DFT results

orthorhombic nickel germanide (Pnma, no. 62) by PBEsol → incompressibility 156 GPa
MoNiB2 (Pnma) by linear response in PBEsol → electron-phonon mass enhancement parameter λ 0.26
monoclinic Ag2CdGeTe2Se2 (C2, no. 5), (1 0 1) slab by r2SCAN+rVV10 → surface energy σ 0.40 J m⁻²
tetragonal Ag2CdSiTe4 (I-42m, no. 121) by r2SCAN+rVV10 → highest AO figure of merit for longitudinal acoustic waves 45.80 10⁻¹⁵ s³/kg, maximum Brillouin figure of merit n⁷p²/(ρv) 363.4 10⁻⁹ m² s/kg, mean refractive index change per unit pressure -5.34 10⁻³ per GPa, maximum stress-optic constant C 76 per TPa
cubic Y3SnN (Pm-3m, no. 221) by r2SCAN → mean atomic volume 22.0 Å³/atom
pyrochlore Bi2Sn2O7 (Fd-3m), (411) surface by r2SCAN → surface energy σ 1.40 J m⁻²
orthorhombic NbRu6Al5 (Immm, no. 71) by phonons alone in r2SCAN, at 300 K → 300 K mean free path of conduction electrons 7.4 nm, phonon-limited electrical resistivity at 300 K 19.12 μΩ-cm
tetragonal Cs2SnTe5 (I4/mcm, no. 140), temperature: 300 by Boltzmann equation in the hybrid HSE06 → average lattice thermal conductivity at 300 K from the Boltzmann transport equation (HSE06) 0.35 W/mK, lowest directional lattice thermal conductivity at 300 K from the Boltzmann transport equation with HSE06 0.22 W/mK, anisotropy factor κ_lat(max)/κ_lat(min) at T = 300 K from the BTE with the HSE06 hybrid functional 2.77, HSE06-BTE average phonon linewidth normalized by frequency at 300 K 6.88 %, wave-like tunneling fraction of κL at 300 K from the Boltzmann transport equation with HSE06 30.68 %
triclinic DyMoO4Br (P-1, no. 2), (-1 1 1) slab by r2SCAN (remark: perhaps lowered by a distortion) → surface energy σ 0.48 J m⁻²
orthorhombic In3AsS2 (Pmn2_1, no. 31) by r2SCAN+rVV10 → incompressibility 32 GPa
orthorhombic ScTi (Pbcm, no. 57) by r2SCAN → crystallographic density Dx 3.59 g/cm³, energy relative to the most stable decomposition products 46 meV per atom, crystal binding energy relative to isolated atoms 4.31 eV/atom, electronic DOS g(EF) 0.27 per eV per atom
chalcopyrite magnesium silicon arsenide (I-42d, no. 122) by r2SCAN → energy of the next band above the CBM at the same k-point, relative to the CBM 0.67 eV, minimum energy spacing between the highest and second-highest valence bands near the band edge 0.20 eV, minimum eigenvalue of the hole effective-mass tensor 0.27 m_e, hole effective mass in the heaviest direction 0.56 m_e, energy separation between the VBM and the opposite-spin valence band edge 0.00 eV, energy separation between the highest and second-highest valence bands at the VBM k-point 0.28 eV
MnP-type nickel monosilicide (Pnma, no. 62), wavelength: 555, thickness: 10 by PBEsol, from the optical spectrum → ωp,intra 5.34 eV [experimental value: plasma energy 3.8 eV (Drude fit to optical constants)]
CdMn2Cl6 (P-31m) by HSE06 (remark: without spin-orbit coupling) → minimum vertical separation between the two lowest conduction bands near the CBM (HSE06, up to 5 eV) 0.47 eV, HSE06 mean in-plane electron mass m*∥ 0.499 m_e
Ga2GeSe (I-42d) by HSE06 → calculated Eg^dir 1.28 eV
orthorhombic K2TiTeS2 (Cmcm, no. 63), (1 0 0) slab by r2SCAN+rVV10 → surface energy σ 0.34 J m⁻²